{"formula": "inverse perovskite Ba₃PbO", "xc": "PBE+D3(BJ)", "atomic volume [Å³ per atom]": 32.7, "expt.": "volume = 32.54 Å³/atom (diffraction)"}
{"formula": "Ga₂AlSbAs₂", "sg": "Cm, monoclinic", "case": "under biaxial strain of -2% in the (001) plane", "xc": "r²SCAN", "atomic volume [Å³ per atom]": 24.1}
{"formula": "zinc germanium dinitride", "sg": "R3m, rhombohedral", "case": "under biaxial strain of -1.6% in the (0001) plane", "xc": "PET-OMAD-S (machine-learned potential)", "atomic volume [Å³ per atom]": 11.2, "expt.": "unstrained ZnGeN2 (Pna21): volume = 11.40 Å³/atom (diffraction)"}
{"formula": "stannite Cu2CdSnS4", "sg": "I-42m", "case": "-2.4% biaxial strain in the (001) plane", "xc": "SevenNet-l3i5 (machine-learned potential)", "atomic volume [Å³ per atom]": 21.4}
{"formula": "Pd₂Ni₅", "sg": "C2/m, monoclinic", "case": "nonmagnetic calculation", "xc": "AM05", "atomic volume [Å³ per atom]": 11.6}
{"formula": "ordered AlAs₀.₅Sb₀.₅", "sg": "R3m, rhombohedral", "xc": "PBE", "atomic volume [Å³ per atom]": 26.8}
{"formula": "YSc₂In₂N₅", "sg": "Imm2, orthorhombic", "case": "+1% uniaxial strain parallel to [100]", "xc": "SevenNet-l3i5 (machine-learned potential)", "atomic volume [Å³ per atom]": 12.9}
{"formula": "Sn", "sg": "Fm-3m", "case": "-2.4% uniaxial strain along [111]", "xc": "GFN1-xTB (tight binding)", "atomic volume [Å³ per atom]": 19.9, "expt.": "unstrained Sn (I41/amd): volume = 27.06 Å³/atom (298 K, diffraction)"}
{"formula": "ordered Sc₀.₈Al₀.₂N", "sg": "R3̄m, rhombohedral", "case": "-2.4% uniaxial strain parallel to [0001]", "xc": "PBEsol", "atomic volume [Å³ per atom]": 10.5}
{"formula": "FeCo2", "sg": "P-6m2", "xc": "SevenNet-0 (machine-learned potential)", "atomic volume [Å³ per atom]": 11.1}
{"formula": "HfZrN2", "sg": "P4/mmm", "case": "+2.4% biaxial strain in the (001) plane", "xc": "MACE-MPA-0 (machine-learned potential)", "atomic volume [Å³ per atom]": 12.4}
{"formula": "ZrCo₆Ge₃Si₃", "sg": "P6̄m2, hexagonal", "case": "pressure: 1.5 GPa", "xc": "PBEsol", "atomic volume [Å³ per atom]": 12.2}